First-principles data

With r²SCAN, we obtain for Ti2PtAl3 (P3m1, no. 156) a lattice constant a of 2.922 Å, a lattice constant c of 13.12 Å, a density of 6.362 g/cm³ and a mean distance to the nearest neighbour of 2.705 Å.

Calculations on Ca2BiSbO6 (R3, no. 146) with r²SCAN yield a lattice constant a of 5.733 Å, a lattice constant c of 14.98 Å, a density of 5.923 g/cm³, a mean distance to the nearest neighbour of 2.093 Å and a mean distance from Ca to its 6 nearest neighbours of 2.390 Å.

With HSE06, we obtain for CaZnP (C2/m, no. 12) (+2% [010] uniaxial strain) a lattice constant a of 9.822 Å, a lattice constant b of 4.155 Å, a lattice constant c of 6.463 Å, a density of 3.497 g/cm³, a mean distance to the nearest neighbour of 2.632 Å and a shortest distance from Ca to its first shell of neighbours of 2.876 Å.

Calculations on GaAsS4 (I-4, no. 82) (at p = 3 GPa) with r²SCAN yield a lattice constant a of 5.294 Å, a lattice constant c of 9.286 Å, a density of 3.482 g/cm³, a mean distance to the nearest neighbour of 2.188 Å, a shortest distance from As to its first shell of neighbours of 2.172 Å and a longest distance from As to its first shell of neighbours of 2.172 Å.

Calculations on VBrCl (P3m1, no. 156) with r2SCAN+D3(BJ) (remark: not the ground state) yield a lattice constant a of 3.711 Å, a lattice constant c of 5.916 Å, a density of 3.914 g/cm³ and a mean distance to the nearest neighbour of 2.545 Å.

With r²SCAN, we obtain for InSnI2Br (Cm, no. 8) a lattice constant a of 14.86 Å, a lattice constant b of 4.575 Å, a lattice constant c of 12.45 Å, a density of 4.616 g/cm³, a mean distance to the nearest neighbour of 3.036 Å and a β of the conventional cell of 105.4 °.

Calculations on LiZnP (F-43m) (at 3 GPa) with r²SCAN yield a lattice constant a of 5.627 Å, a density of 3.850 g/cm³, a mean distance to the nearest neighbour of 2.437 Å, a shortest distance from Li to its first shell of neighbours of 2.437 Å, a longest distance from Li to its first shell of neighbours of 2.437 Å and a change in volume of -3.906 %. Experiment gives LiZnP (F-43m) at ambient pressure a = 5.756 Å (powder).

With r²SCAN, we obtain for K4SeSO6 (P3m1) (-2% biaxial strain in the (0001) plane) a lattice constant a of 5.926 Å, a lattice constant c of 7.120 Å, a density of 2.787 g/cm³, a mean distance to the nearest neighbour of 2.014 Å, a shortest distance from O to its first shell of neighbours of 1.529 Å and a longest distance from O to its first shell of neighbours of 1.688 Å.

With r²SCAN, we obtain for HfTi2Zn3 (P4/mmm, no. 123) a lattice constant a of 3.177 Å, a lattice constant c of 9.519 Å, a density of 8.129 g/cm³ and a mean distance to the nearest neighbour of 2.726 Å.

Calculations on MgCd3Se2Te2 (Cmm2, no. 35) with r²SCAN yield a lattice constant a of 8.934 Å, a lattice constant b of 8.939 Å, a lattice constant c of 6.291 Å, a density of 5.122 g/cm³ and a mean distance to the nearest neighbour of 2.678 Å.

Calculations on C3H12GaN (R3m, no. 160) with HSE06+D3 yield a lattice constant a of 9.087 Å, a lattice constant c of 6.628 Å, a density of 1.386 g/cm³ and a mean distance to the nearest neighbour of 1.225 Å. When C3H12GaN (R3m) is measured, a = 9.297, c = 6.665 Å (150 K, diffraction).

With HSE06, we obtain for InAlPAs (Pmm2, no. 25) (+0.75% [001] uniaxial strain) a lattice constant a of 4.071 Å, a lattice constant b of 4.083 Å, a lattice constant c of 11.67 Å, a density of 4.240 g/cm³, a mean distance to the nearest neighbour of 2.484 Å and a shortest distance from As to its first shell of neighbours of 2.465 Å.

With r²SCAN, we obtain for ordered Mg0.75Zn0.25Au (P4/mmm, no. 123) a lattice constant a of 3.234 Å, a lattice constant c of 13.02 Å, a density of 11.29 g/cm³ and a mean distance to the nearest neighbour of 2.796 Å.

With r²SCAN, we obtain for MnAl3 (Pm-3m, no. 221) (at p = 12 GPa) a lattice constant a of 3.730 Å, a density of 4.349 g/cm³, a mean distance to the nearest neighbour of 2.637 Å and a mean distance from the Mn site to its 12 nearest neighbours of 2.637 Å. Measurements on MnAl3 (phase not stated) at ambient pressure find a density of 3.896 g/cm³ (X-ray).

Calculations on BN (P-6m2) (at 3 GPa) with r2SCAN+rVV10 yield a lattice constant a of 2.496 Å, a lattice constant c of 6.116 Å, a density of 2.498 g/cm³, a mean distance to the nearest neighbour of 1.441 Å, a shortest distance from N to its first shell of neighbours of 1.441 Å and a longest distance from N to its first shell of neighbours of 1.441 Å. In the lab, BN (phase not stated) at ambient pressure shows a density of 2.27 g/cm³ (theoretical density). In the lab, BN (α, hexagonal, P-6m2) at ambient pressure shows a = 2.504, c = 6.661 Å.

With r²SCAN, we obtain for TaIr2Cu (I4/mmm, no. 139) (-0.8% (001) biaxial strain) a lattice constant a of 3.980 Å, a lattice constant c of 7.262 Å, a density of 18.16 g/cm³, a mean distance to the nearest neighbour of 2.694 Å, a shortest distance from Ir to its first shell of neighbours of 2.694 Å and a longest distance from Ir to its first shell of neighbours of 2.814 Å.

With r²SCAN, we obtain for RbK2LaCl6 (R3, no. 146) (+1.5% [0001] uniaxial strain) a lattice constant a of 7.801 Å, a density of 2.358 g/cm³, a mean distance to the nearest neighbour of 2.911 Å, a shortest distance from Cl to its first shell of neighbours of 2.806 Å, a longest distance from Cl to its first shell of neighbours of 3.225 Å and a mean transverse strain of -0.441 %.

Calculations on MgSc2ZrO (P4/mmm, no. 123) with r²SCAN yield a lattice constant a of 4.434 Å, a lattice constant c of 4.564 Å, a density of 4.098 g/cm³, a mean distance to the nearest neighbour of 2.414 Å and a mean distance from Sc to its 2 nearest neighbours of 2.217 Å.

Calculations on MgPd5Te (P4/mmm, no. 123) with r²SCAN yield a lattice constant a of 4.028 Å, a lattice constant c of 7.321 Å, a density of 9.562 g/cm³ and a mean distance to the nearest neighbour of 2.697 Å.

Calculations on ZnGa2GeN4 (I-42m, no. 121) (+1.5% (001) biaxial strain) with r²SCAN yield a lattice constant a of 4.599 Å, a lattice constant c of 8.730 Å, a density of 5.998 g/cm³, a mean distance to the nearest neighbour of 1.916 Å, a shortest distance from N to its first shell of neighbours of 1.872 Å and a longest distance from N to its first shell of neighbours of 2.049 Å.

With r²SCAN, we obtain for Mo2RhCo (Pmmm) a lattice constant a of 2.685 Å, a lattice constant b of 3.791 Å, a lattice constant c of 5.356 Å, a density of 10.77 g/cm³, a mean distance to the nearest neighbour of 2.616 Å and a shortest distance from Co to its first shell of neighbours of 2.654 Å.

With r²SCAN, we obtain for Ga2AlP2As (I-4m2) a lattice constant a of 3.913 Å, a lattice constant c of 16.56 Å, a density of 3.972 g/cm³ and a mean distance to the nearest neighbour of 2.385 Å.

With r²SCAN, we obtain for In3GaN2As2 (Cm, no. 8) (+1% (010) biaxial strain) a lattice constant a of 12.51 Å, a lattice constant b of 3.823 Å, a lattice constant c of 6.811 Å, a density of 6.116 g/cm³, a mean distance to the nearest neighbour of 2.210 Å and a shortest distance from N to its first shell of neighbours of 2.002 Å.

With r²SCAN, we obtain for YVO4 (I41/amd) (-3% biaxial strain in the (001) plane) a lattice constant a of 6.915 Å, a lattice constant c of 6.405 Å, a density of 4.421 g/cm³, a mean distance to the nearest neighbour of 1.785 Å, a shortest distance from Y to its first shell of neighbours of 2.224 Å and a longest distance from Y to its first shell of neighbours of 2.463 Å. In experiments on unstrained YVO4 (I41/amd), a = 7.107, c = 6.303 Å (295 K, powder XRD) and the density is 4.22 g/cm³ (298 K).

With r2SCAN+D3(BJ), we obtain for TeSe2 (C2, no. 5) (remark: doubtful: two programs disagree under rev-vdW-DF2) a lattice constant a of 7.640 Å.

Calculations on MgV2O6 (C2/m) (+1.6% biaxial strain in the (001) plane) with r²SCAN (remark: doubtful: this method may have relaxed the cell to another structure than the given one) yield a lattice constant a of 9.913 Å, a lattice constant b of 3.499 Å, a lattice constant c of 6.931 Å, a density of 3.108 g/cm³, a mean distance to the nearest neighbour of 1.734 Å and a shortest distance from O to its first shell of neighbours of 1.628 Å. Measurements on MgV2O6 (C2/m) find a = 9.279, b = 3.502, c = 6.731 Å (powder, X-ray diffraction, on the paper's own axes).

With r²SCAN, we obtain for rhombohedral aluminum carbide (-1.5% [1-100] uniaxial strain) a lattice constant a of 3.301 Å, a lattice constant c of 24.96 Å, a density of 3.014 g/cm³, a mean distance to the nearest neighbour of 1.953 Å, a shortest distance from C to its first shell of neighbours of 1.914 Å and a longest distance from C to its first shell of neighbours of 2.172 Å. Experimentally, unstrained Al4C3 (9R, R-3m) has a = 3.33, c = 24.89 Å (X-ray diffraction). Experimentally, unstrained Al4C3 (hexagonal, R-3m) has a density of 2.95 g/cm³ (298 K).

With r²SCAN, we obtain for Ca2LaTaO6 (C2/m, no. 12) a lattice constant a of 9.951 Å, a lattice constant b of 5.896 Å, a lattice constant c of 5.799 Å, a density of 5.764 g/cm³, a mean distance to the nearest neighbour of 2.102 Å and a β of the conventional cell of 122.9 °.

Calculations on KNaBa2Br6 (R3, no. 146) (+0.75% (0001) biaxial strain) with r²SCAN yield a lattice constant a of 8.115 Å, a lattice constant c of 20.88 Å, a density of 3.415 g/cm³, a mean distance to the nearest neighbour of 3.087 Å, a shortest distance from Ba to its first shell of neighbours of 3.198 Å and a longest distance from Ba to its first shell of neighbours of 3.274 Å.

With r²SCAN, we obtain for ordered Sn0.5Ge1.5C (P3m1, no. 156) (at p = 7.5 GPa) a lattice constant a of 3.525 Å, a lattice constant c of 8.881 Å, a density of 6.265 g/cm³, a mean distance to the nearest neighbour of 2.014 Å, a shortest distance from Ge to its first shell of neighbours of 1.942 Å and a longest distance from Ge to its first shell of neighbours of 2.117 Å.

Calculations on alpha-cristobalite SiO2 (P41212) (+2% biaxial strain in the (110) plane) with HSE06 yield a lattice constant a of 5.123 Å, a lattice constant c of 7.225 Å, a density of 2.105 g/cm³, a mean distance to the nearest neighbour of 1.608 Å, a shortest distance from Si to its first shell of neighbours of 1.608 Å and a longest distance from Si to its first shell of neighbours of 1.609 Å. As measured, unstrained SiO2 (low cristobalite, P41212) has a density of 2.3 g/cm³ (296 K). As measured, unstrained SiO2 (α-cristobalite, P41212) has a = 4.97, c = 6.93 Å (298 K).

With r²SCAN, we obtain for AlB4N5 (R3m, no. 160) a lattice constant a of 2.672 Å, a lattice constant c of 32.86 Å, a density of 3.440 g/cm³, a mean distance to the nearest neighbour of 1.569 Å, a shortest distance from Al to its first shell of neighbours of 1.738 Å and a longest distance from Al to its first shell of neighbours of 1.882 Å.